{"formula": "calcium titanate", "sg": "R3̄", "xc": "r²SCAN", "average volume per atom [Å^3/atom]": 12.1, "observed": "CaTiO3 (Pnma): volume 11.18 Å³/atom (diffraction)"}
{"formula": "ScTe₃", "sg": "Cmcm", "xc": "r²SCAN", "average volume per atom [Å^3/atom]": 28.9}
{"formula": "Y6Bi5Te7", "sg": "C222", "xc": "r²SCAN+rVV10", "average volume per atom [Å^3/atom]": 29.4}
{"formula": "Mo₃O₆F₂", "sg": "P2/m", "case": "non-spin-polarized", "xc": "r²SCAN", "average volume per atom [Å^3/atom]": 13.6}
{"formula": "Cu₂AgSnP₇", "sg": "P2₁", "xc": "HSE", "average volume per atom [Å^3/atom]": 18.6}
{"formula": "cubic strontium hafnate", "xc": "r²SCANh", "average volume per atom [Å^3/atom]": 13.9}
{"formula": "CrAlB", "sg": "Cmcm", "xc": "r²SCAN", "average volume per atom [Å^3/atom]": 10.1}
{"formula": "GaTeBr", "sg": "Pnnm", "xc": "HSE06+D3", "average volume per atom [Å^3/atom]": 29.7}
{"formula": "CuMgPt₂O₆", "sg": "Cmmm", "xc": "r²SCAN+U", "average volume per atom [Å^3/atom]": 10.8}
{"formula": "Ti₃Mn₄FeCo₄Ge₄", "sg": "R3m", "xc": "r²SCAN", "average volume per atom [Å^3/atom]": 12.1}
{"formula": "RuPt₂", "sg": "P6₃/mmc", "xc": "r²SCAN", "average volume per atom [Å^3/atom]": 14.7}
{"formula": "NiTaVO₆", "sg": "C2/m", "xc": "r²SCAN", "average volume per atom [Å^3/atom]": 10.7}
{"formula": "HgGaAlGeAs4", "sg": "P-421m", "xc": "r²SCAN", "average volume per atom [Å^3/atom]": 24.0}
{"formula": "KAg3Au2", "sg": "Cmmm", "xc": "r²SCAN", "average volume per atom [Å^3/atom]": 21.5}
{"formula": "Li₅MgHf₁₈N₂₄", "sg": "P3̄m1", "xc": "r²SCAN", "average volume per atom [Å^3/atom]": 11.1}
{"formula": "tin tungstate", "sg": "P2₁3", "xc": "r²SCAN+U", "average volume per atom [Å^3/atom]": 16.7, "observed": "SnWO4 (Pnna): volume 13.65 Å³/atom (diffraction)"}
{"formula": "ordered Hf₀.₅Zr₀.₅O₂", "sg": "Pc", "xc": "HSE", "average volume per atom [Å^3/atom]": 11.2}
{"formula": "RbMoSbO₆", "sg": "P4₁", "xc": "r²SCAN", "average volume per atom [Å^3/atom]": 15.1}
{"formula": "PbLaSn2GeP3S12", "sg": "P1", "xc": "SCAN", "average volume per atom [Å^3/atom]": 23.9}
{"formula": "CsNdCuTe₃", "sg": "R3m", "xc": "optB86b-vdW", "average volume per atom [Å^3/atom]": 35.0}
{"formula": "Ni₂Pt", "sg": "Immm", "xc": "r²SCAN", "average volume per atom [Å^3/atom]": 12.3}
{"formula": "DyBi", "sg": "Fm-3m", "xc": "r²SCAN+rVV10", "average volume per atom [Å^3/atom]": 30.8}
{"formula": "Ba2YGa", "sg": "Cmcm", "xc": "r²SCAN", "average volume per atom [Å^3/atom]": 44.6}
{"formula": "PdBe₄Al", "sg": "F4̄3m", "xc": "r²SCAN", "average volume per atom [Å^3/atom]": 9.9}
{"formula": "Mg₂MnCu₃Sb₂As", "sg": "Imm2", "xc": "r²SCAN", "average volume per atom [Å^3/atom]": 18.5}
{"formula": "CaAl₄As₄", "sg": "P3m1", "xc": "r²SCAN", "average volume per atom [Å^3/atom]": 23.1}
{"formula": "SrCaGe3", "sg": "Pnma", "xc": "GGA-PBEsol", "average volume per atom [Å^3/atom]": 23.8}
{"formula": "Tl₂ScInS₄", "sg": "P3̄m1", "xc": "r²SCAN+rVV10", "average volume per atom [Å^3/atom]": 23.3}
{"formula": "MnP-type nickel germanide", "xc": "r²SCAN", "average volume per atom [Å^3/atom]": 13.3, "observed": "volume 13.40 Å³/atom (diffraction)"}
{"formula": "NdZn4", "sg": "Cmcm", "xc": "r²SCAN", "average volume per atom [Å^3/atom]": 18.5}
{"formula": "CaZn₂Ga₂P₄", "sg": "R3̄m", "xc": "r²SCAN", "average volume per atom [Å^3/atom]": 20.1}
{"formula": "CsIr₃Te₈", "sg": "P1̄", "xc": "r²SCAN", "average volume per atom [Å^3/atom]": 31.7}